Calculated properties

Crystal	Space group	Case	Functional	Result	measured
Sn4Ge7Si	P3m1	biaxial ε∥ = -3%, (0001) plane	MACE-MPA-0 (machine-learned potential)	wavenumber of the lowest-lying optical phonon at the Brillouin zone centre (negative if imaginary) 27.85 cm⁻¹	-
ZrAu	Cmcm	-	AM05	average DOS within approximately ±0.2 eV of the Fermi level 1.172 states/eV per atom; avg. Fermi velocity vF 2.391 10⁵ m/s	-
Ca2PdAu	Fm-3m	biaxial ε∥ = +1%, (110) plane	r²SCAN	atomic volume 22.8 A^3/atom	-
CuNiGe3O8	Cm	-	HSE06	cell parameter a 9.743 Å; unit-cell edge length b 5.658 Å; unit cell dimension c 4.917 Å; D_calc 5.825 g/cc; average nearest-neighbor distance 1.882 Å; conventional-cell β 100.0 deg	-
Ga7P4As3	R3m	-	r2SCAN+SOC	theoretical electronic band gap 1.47 eV	-
Ti4Cd3Hg	I4/mmm	-	HSE06	average DOS within approximately ±0.2 eV of the Fermi level 0.431 states/eV per atom; spin polarisation near the Fermi level 13.55 %; maximum spin magnetic moment on a single atom 1.205 μB	-
ZrVO4	Pc	-	LDA	magnetic moment per atom 0.17 μB per atom	-
Pb2SSe	I41/amd	-	r2SCAN-L	theoretical lowest direct band-gap energy E_dir 0.678 eV	PbS0.5Se0.5 (alloy, Fm-3m): band gap 0.33 eV (300 K)
Zr2TiRh	P4/mmm	-	HSE06	E_f -0.46 eV atom⁻¹	-
La2YCl3	C2/m	-	HSE06+D3(BJ)	E_f -1.68 eV atom⁻¹	-
Cd3HgSeS2Te	Cm	-	GGA-PBEsol	atomic volume 27.9 A^3/atom	-
Al2Hf2O7	C2/m	-	MACE-MPA-0 (machine-learned potential)	wavenumber of the lowest-lying optical phonon at the Brillouin zone centre (negative if imaginary) -42.75 cm⁻¹	-